We ran MACE-MPA-0 (machine-learned potential) on Fe₂Pd (#139) and found that its V/N is 13.4 Å^3/atom.
When ordered SnTe₀.₅S₁.₅ (#5) is calculated with DFT (r2SCAN) (remark: doubtful), the directionally averaged hole effective mass (harmonic mean) is 1.181 m₀.
We ran hybrid DFT (HSE06) on a two-dimensional structure of cadmium dichloride (two monolayers stacked with a 180° twist, chlorine above chlorine) and found that its ionization potential (IP) is 8.89 eV.
We ran PBE+D3 on a two-dimensional structure of Se₂SnZn and found that its ΔEf is -0.36 eV/atom.
When hexagonal close-packed zirconium is calculated with DFT-PBEsol, the lattice constant a is 3.184 Å, the cell length c is 5.122 Å, the mass per unit volume is 6.736 g/cm^3, the mean distance to the closest neighbouring atom is 3.153 Å and the mean Zr–neighbor distance (12 nearest neighbors) is 3.168 Å. Measurements on Zr (P63/mmc) find a = 3.23, c = 5.15 Å (hcp, polycrystal, 97.6% purity, textured) and a density of 6.506 g/cm³ (at STP).
When InGa2N3 (Imm2) is calculated with DFT-PBEsol, the directionally averaged hole effective mass (harmonic mean) is 0.184 m₀.
When MoNbS₂Se₂ (#156) (4/4 SL) is calculated with PBE+D3(BJ), the ΔEf is -0.90 eV/atom.
When Pd3CoSe2Te2 (P3m1) is calculated with DFT-PBE, the ΔEf is -0.23 eV/atom.
We ran SCAN on FGeSiY₃ (#25) (1/1 SL) and found that its DOS near EF (about ±0.4 eV) is 0.608 states/eV per atom.
When GeO₄Zr (#7) is calculated with SevenNet-l3i5 (machine-learned potential), the V/N is 11.0 Å^3/atom. Experimentally, GeO4Zr (I41/a) has a volume of 10.41 Å³/atom (diffraction).
When Mg2TeSe (P4/mmm) (3 + 3 superlattice) is calculated with DFT-PBE, the V/N is 23.9 Å^3/atom.
When a two-dimensional structure of dibismuth triselenide is calculated with r²SCAN+rVV10, the ionization potential (IP) is 6.21 eV.
We ran DFT (r2SCAN) on a sheet of CoCl2 and found that its ionization potential (IP) is 6.72 eV.
We ran DFT-PBE on S₂Se₂SnZr (#17) (2/2 SL) and found that its ΔEf is -0.72 eV/atom.
When a two-dimensional structure of germanium carbide (parallel-stacked bilayer, C on top of C) is calculated with DFT-PBEsol, the electron affinity (EA) is 3.04 eV.
We ran LAK on C₂TiV (#166) and found that its DOS near EF (about ±0.4 eV) is 0.383 states/eV per atom.